CaCu₄P₂ (space group P4₂/mnm) was studied in r²SCAN+rVV10, where its calculated band gap equals 0.0 eV. CoO(OH) (space group Pmn2₁) was studied in HSE06, where its calculated band gap equals 3.4 eV. Within HSE06, HgF₂ (space group P-6m2) is found to have a calculated band gap of 0.0 eV. Within HSE06, TlAcSe₂ (space group Fm-3m) is found to have a calculated band gap of 1.5 eV. Experiment gives Li3Bi (Fm-3m) a band gap of 0.7 eV (thermal gap). Within HSE06, Li₃Bi (space group P6₃/m) is found to have a calculated band gap of 0.5 eV. Tl2InBr3 (space group Cmcm) was studied in HSE06, where its calculated band gap equals 2.2 eV. Within r2SCAN, Sr₂EuGa₆ (space group P6/mmm) is found to have a calculated band gap of 0.0 eV. Ta₃WMoC₄ (space group R3m) was studied in r2SCAN, where its calculated band gap equals 0.0 eV. In experiments on GeS (orthorhombic layered, Pnma), the band gap is 1.69 eV (80 K, optical absorption). GeS (space group R3m) (start: r²SCAN) was studied in GW (G0W0@r²SCAN), where its calculated band gap equals 0.6 eV. Within HSE06, Li₃MgTaO₅ (space group P-1) is found to have a calculated band gap of 5.8 eV. Within HSE06, monoclinic double perovskite Sr₂InNbO₆ is found to have a calculated band gap of 5.3 eV. NaCuFeF₆ (space group C2/c) was studied in PBE, where its calculated band gap equals 0.3 eV. Within PBE, SrU2Se4 (space group I-42d) is found to have a calculated band gap of 0.0 eV. Within PBE, FeCo₃B (space group Cmcm) is found to have a calculated band gap of 0.0 eV. KMgH3 (space group Pm-3m) was studied in HSE06, where its calculated band gap equals 3.5 eV. Within r2SCAN, MoRhGe (space group P-62m) is found to have a calculated band gap of 0.0 eV. KTa(BO₃)₂ (space group R-3c) was studied in r2SCAN, where its calculated band gap equals 4.0 eV. Within HSE06, Na2Ag2GeO4 (space group Pban) is found to have a calculated band gap of 2.1 eV. When SnTe (rock salt, Fm-3m) is measured, the band gap is 0.18 eV. Within HSE06, SnTe (space group R3m) is found to have a calculated band gap of 0.3 eV. Within HSE06, K₂SO₃ (space group P-3m1) is found to have a calculated band gap of 6.4 eV. RuAsTe (space group P2₁/c) was studied in HSE06, where its calculated band gap equals 0.7 eV. K₃SbO₄ (space group P2/c) was studied in r2SCAN, where its calculated band gap equals 2.7 eV. Within PBE0, δ-AlO(OH) (space group Pmn2₁) is found to have a calculated band gap of 8.6 eV. Within r²SCAN+rVV10, Rb2K7Cl11 (space group P-1) is found to have a calculated band gap of 2.7 eV.